Compound, Symmetry, System, Method, Mean atomic volume [Å^3/atom], experiment
rock-salt lead selenide, Fm-3m, -, GFN1-xTB (tight binding), 26, volume = 28.71 Å³/atom (diffraction)
Pd2GeSi, P21, -, DFT (LDA), 15, -
CoCu2Ni, P3m1, -, DFT-PBEsol, 11, -
intermetallic AuAg3, R-3m, -, PET-OMat-S (machine-learned potential), 18, -
rock-salt tantalum carbide, Fm-3m, -, DFT-PBEsol, 11, volume = 11.04 Å³/atom (diffraction)
Sn2SSe2Te, P3m1, -, PBE+D3(BJ), 26, -
platinum palladium nickel silicide PtPd2NiSi4, Pm, -, MACE-MPA-0 (machine-learned potential), 14, -
SnGe4Si7, Cm, -, DFT (LDA), 21, -
Si3Ge3P8, Pm, -, MACE-MPA-0 (machine-learned potential), 22, -
pyrite-type PtP2, Pa-3, -, DFT (r2SCAN), 16, volume = 15.40 Å³/atom (diffraction)
HfPN3, Amm2, -, DFT (r2SCAN), 14, -
LiGaCl4, C2/m, -, DFT (LDA), 19, -
magnesium zinc oxide MgZn5O6, P-4m2, -1.5% [100] uniaxial strain, PET-OMAD-S (machine-learned potential), 12, -
lanthanum niobate, P-4m2, -, DFT-PBE, 13, LaNbO4 (C2/c): volume = 13.95 Å³/atom (diffraction)
intermetallic IrCuAl, P3m1, -, DFT-PBEsol, 13, -
Ga2AsBi, P-4m2, (110) in-plane biaxial strain of -2.25%, DFT (r2SCAN), 26, -